Calculated properties

Within sX-LDA, chalcopyrite CdSnAs2 (I-42d) (-1.5% biaxial strain in the (001) plane) is found to have a theoretical electronic band gap of 0.2 eV. In experiments on unstrained CdSnAs2 (I-42d), the band gap is 0.26 eV. Within PBEsol, Mn2Fe2Ni3 (R3m) (at 5 GPa) is found to have a theoretical electronic band gap of 0.0 eV.